Simulation summary

formula & symmetry & case & functional & calculated direct band gap [eV] & observed \\
\hline
SrN$_{3}$Br & P2$_{1}$/m & on the lattice of SrN3Cl & HSE & 5.073 & - \\
InAg$_{2}$BS$_{4}$ & I$\bar{4}$ & on the lattice of Ag2GaBS4 & evGW0@PBEsol & 2.420 & - \\
Cs2SnCl4Br2 & I4/mmm & - & r2SCAN+D3(BJ) & 2.729 & - \\
InAlSe3 & Cc & - & r²SCAN & 1.695 & - \\
magnesium molybdate & P2$_{1}$/c & - & LDA & 4.323 & MgMoO4 (C2/m): optical gap = 4.97 eV (the energy at which the edge's Urbach tails converge, from 100 to 500 K, by optical absorption, on a single crystal) \\
Al$_{2}$InN$_{3}$ & I$\bar{4}$m2 & +0.5% biaxial strain in the (001) plane & revPBE0 & 3.662 & - \\
half-Heusler GaPtTa & - & +2% uniaxial strain along [110] & LDA & 0.811 & - \\
MgSiPSb & I2$_{1}$2$_{1}$2$_{1}$ & - & r2SCAN+D4+SOC & 0.923 & - \\
defect chalcopyrite CdAl2Se4 & I-4 & on the lattice of MgAl2Se4 & GW (G0W0@r2SCAN) & 3.637 & unstrained CdAl2Se4 (I-4): band gap = 3.08 eV (13 K, optical energy gap) \\
Ag$_{2}$SrS$_{2}$ & I4$_{1}$/amd & - & HSE & 3.078 & - \\
PtPdCs$_{4}$H$_{4}$ & Cmmm & - & LDA & 1.114 & - \\
Sc$_{2}$S$_{2}$O$_{6}$ClF & Pm & - & HSE & 5.558 & - \\